| formula | symmetry | case | theory | result | expt. |
|---|---|---|---|---|---|
| Sr2InF7 | #14 | - | an optimally tuned hybrid (PBE-based) | tuned share of exact exchange at short range 41.9 %; spread of the Wannier function that it's tuned on 0.66 Å² | - |
| ordered TiGe1.5Si0.5 | #51 | dilute Al dopant | r2SCAN meta-GGA | heat of solution of Al -0.59 eV; heat of solution of Al at saturation -0.41 eV; change of volume by one atom of Al 1.2 Å³ | - |
| LaPS(100) | #62 | - | r²SCAN+rVV10 | surface energy 0.85 J/m2 | - |
| Ca3Ga2Ge3 | #62 | - | r2SCAN meta-GGA | magnetic moment 0.00 μB/atom | - |
| Nb5Ga4 | #193 | - | r2SCAN meta-GGA | calculated band gap 0.00 eV | - |
| ordered Mg0.75Hg0.25Se | #215 | neutral vacancy on the Hg sublattice, μ_Hg at the Hg-rich limit | r²SCAN+rVV10 | formation energy 3.28 eV | - |
| Ti3GeO8 | Cmmm | (010) surface | r2SCAN meta-GGA | surface energy 0.69 J/m2 | - |
| ordered Mg0.5Hg0.5Te | #160 | - | r2SCAN meta-GGA | volume 34.5 Å³/atom | - |
| Ni5ZrO4(BO3)2 | #62 | - | r2SCAN meta-GGA | formation energy -1.99 eV/atom | - |
| TlScS2 | #166 | - | HSE06 hybrid DFT | calculated band gap 1.30 eV | TlScS2 (P63/mmc): band gap 1.51 eV (optical) |
| LiBa7W8O32 | I-4 | (101) surface | r2SCAN meta-GGA | surface energy 0.45 J/m2 | - |
| hP12-WB2 | P63/mmc | (10-12) surface | the study of adsorption in HSE06 (starting from r²SCAN's structures) | adsorption energy of O by HSE06 -1.448 eV | - |
| BaSrLaBiO6 | #2 | - | HSE06 hybrid DFT | calculated band gap 3.55 eV | - |
| CaBi2Te4 | #166 | - | HSE06+D3 | calculated least direct gap 1.09 eV; calculated band gap with spin-orbit coupling 0.12 eV; density 7.14 g/cm³; energy above competing phases 28 meV/atom | - |
| Zr3Al3N | Fd-3m | - | r2SCAN meta-GGA | magnetic moment 0.00 μB/atom | - |
| MgHg2S3 | #44 | Ag substituting for Hg | r²SCAN+rVV10, against HSE06's band edges | defect's acceptor level, above the valence-band top 0.49 eV; defect's deepest level, from the nearer band edge 0.49 eV | - |
| SiS2 | P21/c | - | HSE06 hybrid DFT | calculated least direct gap 4.12 eV | - |
| Sc2NbNi9 | #194 | - | r2SCAN meta-GGA | volume 12.2 Å³/atom | - |
| RbTlSe3 | #36 | - | r²SCANh | calculated band gap 1.36 eV | - |
| Zr2Se2S | #11 | - | r²SCAN+D4 | magnetic moment 0.00 μB/atom | - |
| Mg24CdZn7S32 | #215 | - | r²SCANh | formation energy -1.50 eV/atom | - |
| Ba4Nb2O9 | #176 | - | HSE06 (on a learned potential's structures, which DFT didn't relax again where its forces were small, with any size correction from that potential's own relaxations, and in HSE06's lattice) | migration barrier for interstitial Cu along the easiest path, by HSE06 1.525 eV | - |
| Ba2La4CuPtO10 | #65 | - | r²SCAN+U | calculated least direct gap 1.74 eV | - |
| CNSF5 | Pnma | - | r²SCAN+rVV10 | density 2.40 g/cm³; energy above competing phases 445 meV/atom; cohesive energy 3.62 eV/atom | - |